First-principles data

## CdHgSSe(11-20) surface (P3m1, No. 156), 8.5 Å film
DFT (PBEsol) results
calculated smallest direct gap: 1.240 eV

## Cs2AgAuCl2Br4 (I4/mmm), (100) surface, 11.3 Å film
DFT (PBEsol) results
calculated smallest direct gap: 0.883 eV

## Cd3Zn2S2Te3 (Imm2, No. 44)
r2SCAN+rVV10 results
calculated smallest direct gap: 1.064 eV

## Sr2AlGeAs (P21/m), (010) surface, 12.8 Å film
hybrid DFT (HSE06) results
calculated smallest direct gap: 0.666 eV

## NaCaP (sodium calcium phosphide) (F-43m, No. 216), (110) facet, 9.5 Å film
sX-LDA results
calculated smallest direct gap: 1.662 eV

## BaMg2As2 (barium magnesium arsenide) (I4/mmm, No. 139), (100) facet, 8.6 Å film
HISS+SOC results
calculated smallest direct gap: 1.126 eV

## MgZn3Se3Te(11-20) surface (P3m1, No. 156), 8.2 Å film
HISS results
calculated smallest direct gap: 3.179 eV

## CsZnBr3 (cesium zinc bromide) (C2/m, No. 12), (001) facet, 17.4 Å film
HSEsol results
calculated smallest direct gap: 5.071 eV

## lutetium scandate (LuScO3) (P6_3/mmc, No. 194), (11-20) facet, 3.5 Å film
hybrid DFT (HSE06) results
calculated smallest direct gap: 4.700 eV

## RbGeF2Cl (P2_1/m, No. 11)
DFT (PBEsol) results
calculated smallest direct gap: 3.333 eV

## ScInTe3 (scandium indium telluride) (Cmc2_1, No. 36), ultrathin sheet, 2 layers
DFT-LDA results
calculated smallest direct gap: 0.536 eV

## MoReS4 (molybdenum rhenium sulfide) (Cm, No. 8)
HSE03 results
calculated smallest direct gap: 0.970 eV

## CsSnS3 (cesium tin sulfide), film with its surfaces parallel to the (110) planes, about 7 Å thick, with Te for the outermost S
DFT (r2SCAN) results
calculated smallest direct gap: 1.936 eV

## Hf4PtS10 (C2/m), sheet, 1 layer
HSE06+D3(BJ) results
calculated smallest direct gap: 2.067 eV

## CdZn3Se2Te2(010) surface (Cm, No. 8), 4.2 Å film
hybrid DFT (HSE06) results
calculated smallest direct gap: 3.408 eV

## BaI4 (barium iodide) (P-1, No. 2), (100) facet, 17.2 Å film
r2SCAN+D3(BJ)-ATM results
calculated smallest direct gap: 1.798 eV

## CdHg2Se3 (cadmium mercury selenide) (Cc, No. 9), (010) facet, 19.5 Å film
mBEEF results
calculated smallest direct gap: 0.509 eV

## ReSeTe (P-1), sheet, 1 layer
HSE06+D3 results
calculated smallest direct gap: 1.828 eV

## CaO2 (Pna21), (100) surface, 7.0 Å film
hybrid DFT (HSE06) results
calculated smallest direct gap: 4.169 eV

## LaScO3 (P21/m), (001) surface, 12.8 Å film
TASK results
remark: doubtful: the result may have an error that comes from the set-up or the analysis
calculated smallest direct gap: 5.064 eV
lab value: bulk LaScO3 (Pnma): band gap = 6.0 eV (onset of optical conductivity)

## Rb2TeBr4I2(101) surface (I4/m, No. 87), 19.1 Å film
hybrid DFT (HSE06) results
calculated smallest direct gap: 2.562 eV

## CaBiBS4 (C2/m), sheet, 1 layer
HISS+SOC results
calculated smallest direct gap: 3.509 eV

## Ga3As2Sb(110) surface (Cmc2_1, No. 36), 12.1 Å film
hybrid DFT (HSE06) results
calculated smallest direct gap: 1.629 eV

## lithium metaplumbate (Li2PbO3), film with its surfaces parallel to the (010) planes, about 14 Å thick
HISS+SOC results
calculated smallest direct gap: 3.141 eV